First-principles data

compound; symmetry; system; functional; remark; result; experiment
monoclinic KTaO3; C2/m, #12; neutral lithium interstitial, calculated in a cell of 30 atoms; DD-RSH-CAM; -; "calculated maximum gap around the Fermi energy 4.689 eV; calculated electronic gap between occupied and empty levels 2.972 eV; total spin moment ms of the cell 1 μ_B"; undoped KTaO3 (Pm-3m): band gap = 3.5 eV (powder, diffuse reflectance)
monoclinic TaMoReS6; Cm, #8; 2D sheet, 1 ML; HSE06+D3; -; "mean nearest-neighbour distance 2.384 Å; height difference Δz between the highest and lowest atoms 3.152 Å; lattice parameter a 3.163 Å; b-axis lattice constant 16.42 Å"; -
orthorhombic Sr2Au (001); Pnnm, #58; 6.7-Å-thick slab; r2SCAN; -; "mean nearest-neighbour distance 3.075 Å; slab thickness between the outermost nuclei 4.466 Å; smallest interatomic separation 3.058 Å"; -
Ti4InGa; C2/m; (110) surface, 11.4 Å film; LDA; -; work function 3.1 eV; -
ZrS; P4/nmm; -; GFN1-xTB (tight binding); -; DOS within ~0.4 eV of EF 3.295 states/eV per atom; -
tetragonal ZrTiGe; I4/mmm, #139; -; r2SCAN; -; heat of formation -0.8 eV per atom; -
orthorhombic VPd5; Cmmm, #65; -; MS-PBEl; -; net spin moment 0.2 μB/atom; -
tetragonal CaIrFeGe2; I-4m2, #119; zinc on the iron site, 1-in-5 replacement; PBEsol+DMFT; -; "largest long-lived d-shell local moment in the paramagnetic state 1.259 μ_B; maximum short-time (τ = 0) d-shell moment 2.075 μ_B"; -
hexagonal Zr3O; P6322, #182; palladium on the zirconium site, 1-in-18 replacement; r²SCAN+SOC; -; DOS within ~0.4 eV of EF 0.630 states/eV per atom; -
A15 Nb3Ir; -; gallium on the iridium site, 6.25% Ga substitution; HSE06; -; DOS within ~0.4 eV of EF 0.464 states/eV per atom; -
rutile-type SiO2 (100); -; 10.5-Å-thick slab; r2SCAN; -; valence band maximum below the vacuum level 9.0 eV; SiO2 (amorphous): ionisation energy = 9.4 eV
monoclinic Sb4ScBi3Se6Te6; Pm, #6; -; HSE06+D3; -; ΔH_mix relative to Sb2Sc2Se3Te3 (R3m) and Sb2Bi2Se3Te3 (R3m) 5.382 meV per atom; -
cubic Ba2TiNbO6; Fm-3m, #225; -; HSE06; -; DOS within ~0.4 eV of EF 0.197 states/eV per atom; -
orthorhombic Ni5Al3; Cmmm, #65; -; r2SCAN; -; DOS within ~0.4 eV of EF 0.444 states/eV per atom; -
orthorhombic AgCuAu2Sn2 (100); Immm, #71; 6.0-Å-thick slab; r2SCAN; -; calculated energy band gap 0.0 eV; -
cubic MgPtPdGe (110); F-43m, #216; 6.6-Å-thick slab; PBEsol; doubtful; DOS within ~0.2 eV of EF 0.533 states/eV per atom; -